Si<sub>16</sub>BC<sub>14</sub>N in #25, carriers: holes by HSE06 with spin-orbit coupling where it matters, averaged at 300 K, over all directions → mean hole mass in HSE06 0.64 mₑ
GaFeBP<sub>3</sub>O<sub>12</sub> in #173 by r2SCAN+U → volume 11.3 Å³/atom
nitrogen(III) oxide in #19 by HSE06+D3 → volume 15.1 Å³/atom [lab value: volume 14.18 Å³/atom (diffraction)]
potassium ferrate(V) in #62 by r2SCAN+U → formation energy -1.53 eV/atom
Al<sub>4</sub>Ga<sub>2</sub>MgSiN<sub>8</sub> in #6 by hybrid DFT (HSE06) → calculated band gap with spin-orbit coupling 4.39 eV
Be<sub>3</sub>AgCu<sub>5</sub>Ti in #99 by DFT (r2SCAN) → formation energy -0.03 eV/atom
TcLaO<sub>5</sub> in #63 by DFT (r2SCAN) → shear modulus 21 GPa, Young's modulus 56 GPa
ordered GeSe<sub>0.875</sub>S<sub>0.125</sub> in #2, (001) facet by r2SCAN+rVV10 → ionization potential 5.04 eV
zinc orthosilicate in #7 by DFT (r2SCAN) → density 4.30 g/cm³, energy above competing phases 53 meV/atom, cohesive energy 4.92 eV/atom [lab value: Zn2SiO4 (willemite, R-3): density 4 g/cm³]
Ni<sub>4</sub>CuO<sub>5</sub> in #12 by r2SCAN+U → formation energy -1.14 eV/atom
ordered Ga<sub>0.5</sub>Al<sub>0.5</sub>Sb in #122 by r2SCAN+rVV10 → density 4.90 g/cm³, energy above competing phases 3 meV/atom, cohesive energy 3.31 eV/atom
Ru<sub>2</sub>TiSc in #123, (114) facet by DFT-PBEsol → surface energy 2.65 J/m2